DFT results

At the PBE level, Sc3TaO7 in C222_1, no. 20 shows a calculated direct band gap of 3.591 eV.
At the PBE+U level, SrCa3Cr4O12 in Pm shows a formation energy of -2.61 eV per atom.
In experiments on LaZn (Pm-3m), the volume is 26.37 Å³/atom (diffraction). According to SevenNet-0 (machine-learned potential), CsCl-type LaZn in Pm-3m, no. 221 has a mean atomic volume of 26.6 Å³/atom.
At the PBEsol level, TiNb in I4_1/amd, no. 141 shows a ρ_calc of 6.918 g cm⁻³, an average nearest-neighbor distance ⟨d_NN⟩ of 2.800 Å, a cell parameter a of 6.455 Å and a unit-cell parameter c of 6.488 Å.
At the PBE level, LuTaO4 in P-4m2 (at 10 GPa) shows a relative volume change of -5.057 %.
According to GFN1-xTB (tight binding), ordered Si0.5Ge0.5 in Pmma, no. 51 (+1.2% uniaxial deformation along [001]) has a mean atomic volume of 23.2 Å³/atom.
According to r2SCAN+rVV10, SnReS2Se2 in P3m1 (-3% uniaxial strain along [11-20]) has a total density of states (TDOS) at E_F of 0.406 states/eV per atom.
At the PBEsol level, ordered In0.8Ga0.2P0.6Sb0.4 in R3m, no. 160 (-0.75% biaxial strain parallel to (0001)) shows a cell parameter a of 4.239 Å, a unit-cell parameter c of 53.12 Å, a ρ_calc of 5.216 g cm⁻³, an average nearest-neighbor distance ⟨d_NN⟩ of 2.571 Å, a shortest Sb nearest-neighbour distance of 2.643 Å and a first-shell Sb bond distance (max.) of 2.810 Å.
At the PBE level, TiSi3O8 in C2/m, no. 12 shows a static ε_r of 27.8.
At the PBE level, AuHgPbP2 in Cm (-3.6% uniaxial strain along [001], other dimensions held) shows a density of electronic states g(E) within roughly 0.2 eV on either side of the Fermi level of 0.371 states/eV per atom.
According to r2SCAN, Pb3SnTi2O9 in Cmmm, no. 65 (under an applied pressure of 3 GPa) (remark: doubtful) has a m_e* of 1.29 m0.
According to PBE, Sc2CoFeO6 in R3, no. 146 has a maximum atom-resolved spin moment of 1.091 Bohr magnetons.
According to PBE, K4BeP2 in R-3m (remark: without LO-TO splitting) has a highest optical phonon frequency at Γ of 844 cm^-1.
According to PBEsol, ordered Ga0.5Al0.5P0.5Sb0.5 in Pmm2, no. 25 has a formation energy of -0.23 eV per atom.
Measurements on NaNbO3 (R-3) find a = 5.335, c = 15.611 Å (powder, Powder X-ray Rietveld refinement). Measurements on NaNbO3 (orthorhombic, Pbcm) find a density of 4.55 g/cm³. According to PBEsol, ilmenite-type NaNbO3 in R-3 has a ρ_calc of 4.253 g cm⁻³, an average nearest-neighbor distance ⟨d_NN⟩ of 1.986 Å, a cell parameter a of 5.330 Å, a unit-cell parameter c of 15.61 Å and an average distance from the Na site to its 6 nearest neighbors of 2.408 Å.
According to TPSS, Cu2CoSiS4 in I-42m, no. 121 (under an applied pressure of 5 GPa) has a calculated energy gap of 0.00 eV.
According to TPSS, B2NSb in R3m, no. 160 has a density of electronic states g(E) within roughly 0.2 eV on either side of the Fermi level of 0.199 states/eV per atom and an avg. Fermi velocity v_F of 4.588 10⁵ m/s.
Experimentally, unstrained Fe0.5Pd0.5 (alloy, Fm-3m) has a saturation moment per atom of 1.604 μB. At the PBEsol level, iron palladium in P6_3/mmc, no. 194 (+2% biaxial strain parallel to (0001)) shows a net magnetic moment μ of 1.60 μ_B/atom.
According to PET-OMat-S (machine-learned potential), In2GaBSb4 in R3m, no. 160 has a c44 of 20.28 GPa, a ν_H of 0.302, a Vickers hardness predicted by an empirical model of 3.091 GPa, a polycrystalline longitudinal sound velocity of 3.630 km s⁻¹, a shear sound speed (polycrystalline) of 1.932 km s⁻¹ and an elastic-constant Debye temperature T_D of 206.4 K.
According to r2SCAN, AuCrTe2 in P-3m1, no. 164 has a net magnetic moment μ of 0.00 μ_B/atom.
According to SevenNet-0 (machine-learned potential), CoPtNi2Si4 in P2_1/m, no. 11 (under biaxial strain of +1.6% in the (001) plane, other dimensions fixed) has an elastic strain energy of 7.184 meV atom⁻¹ and an average of the two in-plane principal stresses (tension taken as positive) of 5.398 GPa.
Measurements on unstrained MoP (P-6m2) find a highest zone-centre phonon of 409 cm⁻¹ (single crystal, Raman at room temperature). At the PBEsol level, hexagonal molybdenum monophosphide (-2.4% biaxial strain parallel to (0001)) (remark: without LO-TO splitting) shows a highest optical phonon frequency at Γ of 432 cm^-1.
According to r2SCAN, ordered Mg0.75Zn0.25O in R-3m, no. 166 (+0.5% uniaxial deformation along [0001]) has a calculated energy gap of 3.78 eV.
At the PBE+D3(BJ) level, ordered W0.5Mo0.5SeTe in P3m1, no. 156 (ε = -2.4% along [1-100], all other strain components zero) shows a frequency of the lowest Γ-point optical mode (negative values denote imaginary frequencies) of 30.27 cm^-1.
According to PBEsol, Ti2Nb2CN3 in Pmmm, no. 47 has a formation energy of -1.42 eV per atom.
At the vdW-DF-cx level, a sheet of GaTe shows an electron affinity of 3.67 eV.
Experiment gives BN (P63/mmc) at ambient pressure a volume of 9.04 Å³/atom (diffraction). According to LDA, h-boron nitride in P6_3/mmc, no. 194 (under an applied pressure of 2 GPa) has a mean atomic volume of 8.3 Å³/atom.
According to SevenNet-l3i5 (machine-learned potential), SrPbNb2O6 in P4/mmm (remark: without LO-TO splitting) has a highest optical phonon frequency at Γ of 561 cm^-1.
According to PW91, WSiC2 in P6_3mc, no. 186 (under an applied pressure of 5 GPa) has a density of electronic states g(E) within roughly 0.2 eV on either side of the Fermi level of 0.454 states/eV per atom.
According to rSCAN, Sr2PbTiO6 in I4/m has a m_e* of 0.39 m0.
According to HSE06@PBE, ordered W0.5Mo0.5O3 in P4mm, no. 99 (+1.5% biaxial strain parallel to (001)) has a calculated energy gap of 1.75 eV.
At the LDA level, hexagonal argentous oxide shows a density of electronic states g(E) within roughly 0.2 eV on either side of the Fermi level of 0.607 states/eV per atom and an avg. Fermi velocity v_F of 4.068 10⁵ m/s.